First-principles data

Q: What does DFT-r2SCAN give for NaClF$_2$ (R-3m, no. 166)?
A: The lowest zone-centre optic mode frequency (negative when imaginary) is 146.4 cm^-1, the average ε$_∞$ is 2.235, the n$_∞$ (orientational average) is 1.495 and the birefringence (n$_e$ − n$_o$) is 0.345.

Task: estimate the DFT-r2SCAN result for GaMg$_2$Si (Amm2, no. 38).
Answer: atomic volume 19.2 Å³/atom

Task: estimate the DFT-PBEsol result for AuTa$_4$C$_2$P (P-6m2, no. 187).
Answer: elastic stiffness constant C$_{33}$ 418.4 GPa, elastic stiffness constant C$_{44}$ 134.2 GPa, polycrystalline Poisson's ratio ν (Hill average) 0.282, polycrystalline longitudinal elastic wave velocity v$_l$ 5.333 km/s, polycrystalline transverse sound velocity 2.937 km/s and θ$_D$ from elastic constants 405.5 K

Task: estimate the DFT-HSE06 result for Sc2InAlN4 (C2/m).
Answer: theoretical E$_g$ (direct) 2.945 eV

Task: estimate the DD-r²SCANH result for ordered Sn$_{0.25}$Ge$_{0.75}$O (P1, no. 1) ((001) biaxial strain, ε$_∥$ = +2.25%, ε$_⊥$ = 0).
Answer: theoretical band gap 2.94 eV

Task: estimate the DFT-r2SCAN result for NbBiO$_4$ (C2/c, no. 15).
Answer: lowest zone-centre optic mode frequency (negative when imaginary) 68.50 cm^-1

Task: estimate the PET-OMAD-S (machine-learned potential) result for Zn3Hg3Se5Te (P3m1).
Answer: bulk modulus K 52 GPa

Q: What does r²SCAN+D3(BJ)-ATM give for HgAg$_2$I$_4$ (P-42m, no. 111) (remark: without LO-TO splitting)?
A: The highest Γ-point phonon frequency is 122 cm^-1.

Q: What does PBEsol+DMFT give for VLiNaKS$_4$ (I-4, no. 82)?
A: The theoretical band gap is 1.50 eV.

Task: estimate the r²SCAN+D3(BJ)-ATM result for Li5AgH4At2 (C222).
Answer: atomic volume 15.6 Å³/atom

Task: estimate the PET-OMat-S (machine-learned potential) result for Cd$_2$Zn (Fm-3m, no. 225).
Answer: bulk modulus K 44 GPa

Task: estimate the DFT-HSE06 result for TiN (P-62m, no. 189).
Answer: atomic volume 10.3 Å³/atom
In the lab, TiN (Fm-3m) shows a volume of 9.49 Å³/atom (diffraction).

Q: What does DFT-PBEsol give for YSc2AlN4 (R-3m) (-1.6% biaxial strain in the (10-10) plane) (remark: without LO-TO splitting)?
A: The highest Γ-point phonon frequency is 679 cm^-1.

Task: estimate the DFT-PBEsol result for V$_4$Hf$_2$CN$_5$ (P3m1, no. 156).
Answer: heat of formation -1.21 eV/atom

Task: estimate the DFT-PBEsol result for Sc$_3$CuP$_2$Te$_2$ (P-4m2, no. 115).
Answer: atomic volume 24.8 Å³/atom

Task: estimate the DFT-PBEsol result for CuAuTiHf (P4mm, no. 99).
Answer: bulk modulus K 152 GPa

Task: estimate the DFT-HSE06 result for Ga$_7$As$_4$Sb$_3$ (R3m, no. 160) (at 2 gigapascals).
Answer: theoretical E$_g$ (direct) 0.316 eV

Q: What does DFT-r2SCAN give for NaYSeTe (I212121) (remark: doubtful: it relaxed to a cell whose proportions differ from the given one's by over 8%)?
A: The static dielectric constant ε$_0$ is 9.8.

Task: estimate the TM result for Sr2ZnTe2F2 (P-4m2) (+1.2% biaxial strain in the (100) plane).
Answer: atomic volume 23.9 Å³/atom

Q: What does MACE-MPA-0 (machine-learned potential) give for Zr$_2$Hf$_2$CN$_3$ (Cmmm, no. 65) (remark: without LO-TO splitting)?
A: The highest Γ-point phonon frequency is 535 cm^-1.

Task: estimate the DFT-r2SCAN result for In$_4$Ag$_2$Y (P4/mmm, no. 123).
Answer: ρ(300 K) 23.0 μΩ-cm

Task: estimate the DFT-HSE06 result for CdNaPS$_4$ (I-4, no. 82).
Answer: theoretical band gap 3.98 eV

Q: What does DFT-HSE06 give for AlAg$_8$ (I4/mmm, no. 139) ((110) plane strained biaxially by -1.5%)?
A: The theoretical band gap is 0.00 eV.

Q: What does DFT-PBEsol give for RuPtCuAl (F-43m)?
A: The ρ(300 K) is 14.4 μΩ-cm.